Calculated properties

| Compound | Space group | System | Functional | Theoretical VBM–CBM gap [eV] | experiment |
|---|---|---|---|---|---|
| MgZn2F6(10-10) surface | #162 | film 4.4 angstroms in thickness | DFT-HSE06 | 6.5 | - |
| CaO2(001) surface | #71 | film 6.8 angstroms in thickness | SCAN+rVV10 | 2.2 | - |
| ReWCr10 | #2 | - | DFT-HSE06 | 0.0 | - |
| SrMnRhGe2 | #119 | - | PBEsol+DMFT | 0.0 | - |
| Cu2InSeS2(010) surface | #9 | film 11.6 angstroms in thickness | DFT-HSE06 | 0.0 | - |
| Rh2AgZn3 | #65 | - | DFT-HSE06 | 0.0 | - |
| ZrIr2(001) surface | #141 | film 6.2 angstroms in thickness | MGGAC | 0.0 | bulk ZrIr2 (Fd-3m): band gap = 0 eV (a metal, no gap) |
| NiGeO3 | R-3 | (0001) surface, 18.2 Å film | N12 | 0.7 | - |